DFT results

| Crystal | Symmetry | System | measured | Functional | Volume [Å³ per atom] |
|---|---|---|---|---|---|
| wurtzite ZnS | - | at 16 GPa | ZnS (P63mc) at ambient pressure: volume = 19.81 Å³/atom (diffraction) | PBE+rVV10L+U | 16.3 |
| half-Heusler NbCoSb | F-43m | - | - | PBEsol | 17.1 |